Q: What does GGA-PBEsol give for ordered Ba0.5Sr0.5HfO3 [Fm-3m]?
A: The computed E_g^dir is 3.590 eV.

Q: What does GGA-PBEsol give for ordered NiGe0.5Si0.5 [P21/m] (+1% biaxial strain parallel to (001))?
A: The DOS within ~0.2 eV of E_F is 0.262 states/eV per atom and the mean in-plane stress (negative in compression) is 2.740 GPa.

Q: What does DFT-LDA give for PbBrI [R3m] (+1.2% biaxial strain parallel to (0001))?
A: The computed E_g^dir is 2.193 eV.

Q: What does RPBE give for NbMoN2 [P-6m2] (remark: doubtful: it includes the strain energy of another functional's geometry)?
A: The heat of formation is -0.63 eV per atom.

Task: estimate the GGA-PBE result for Sc2V2GeSi [P4mm] (+1% uniaxial strain along [100]).
Answer: lattice parameter c 7.205 Å, density ρ 4.788 g/cc, average nearest-neighbour interatomic distance 2.630 Å, shortest Ge–X distance (X in the first shell) 2.610 Å, distance from Ge to its farthest first-shell neighbor 2.915 Å and average strain perpendicular to the loading direction -0.570 %

Task: estimate the GGA-PBE result for NiCu3TlAs10 [R3m].
Answer: computed E_g sampled on the k-grid (possibly larger than the full-zone gap, set to 0 when less than 0.1 eV) 0.00 eV

Q: What does GGA-PBE give for SrPbNb2O6 [P4/mmm]?
A: The DOS within ~0.2 eV of E_F is 0.326 states/eV per atom.

Q: What does AM05 give for BaSrHfNbO6 [P4/nmm] (remark: doubtful: it includes the strain energy of another functional's geometry)?
A: The ΔE relative to the F-43m configuration is -3.762 meV per atom.

Task: estimate the rev-vdW-DF2 result for Ta4NbCr3C4 [Pm].
Answer: DOS within ~0.4 eV of E_F 0.568 states/eV per atom

Task: estimate the rSCAN result for rock-salt RbI [Fm-3m] (at 3 GPa).
Answer: m_e* 0.31 m₀
Experiment gives RbI (Fm-3m) at ambient pressure an electron mass of 0.72 m_e (polaron mass, low temperature, cyclotron resonance).

Task: estimate the LAK result for α-Sn [Fd-3m] (remark: without LO-TO splitting).
Answer: top zone-centre optical mode 180 cm-1
Measurements on Sn (diamond cubic (alpha-Sn), Fd-3m) find a highest zone-centre phonon of 198 cm⁻¹ (film, 300 K, Raman spectroscopy).

Q: What does r²SCAN give for Mg2ZnO3 [P3m1] (-0.8% biaxial strain parallel to (0001))?
A: The lattice constant a is 3.242 Å, the lattice parameter c is 15.46 Å, the density ρ is 3.824 g/cc, the average nearest-neighbour interatomic distance is 1.965 Å, the shortest Zn–X distance (X in the first shell) is 1.976 Å and the distance from Zn to its farthest first-shell neighbor is 1.984 Å.

Q: What does DFT-LDA give for RbTiSSe [Pmm2] (on the lattice of KTiSSe)?
A: The DOS within ~0.2 eV of E_F is 0.824 states/eV per atom, the Fermi velocity averaged over the Fermi surface is 1.499 10⁵ m/s, the spin polarization P close to the Fermi level is 49.62 % and the largest atomic spin magnetic moment is 0.613 μB.

Task: estimate the PET-OMat-S+D3(BJ) (machine-learned potential) result for Sb2S3 [C2/m].
Answer: average volume per atom 23.9 Å^3/atom
In experiments on Sb2S3 (Pnma), the volume is 24.22 Å³/atom (128 K, diffraction).

Task: estimate the GGA-PBE result for ordered SrZr0.5Ti0.5O3 [Amm2].
Answer: heat of formation -3.20 eV per atom

Task: estimate the HSE06@PBE result for 3C-SiC [F-43m].
Answer: computed E_g^dir 5.763 eV
As measured, it has a smallest direct gap of 6.0 eV (3C, 298 K).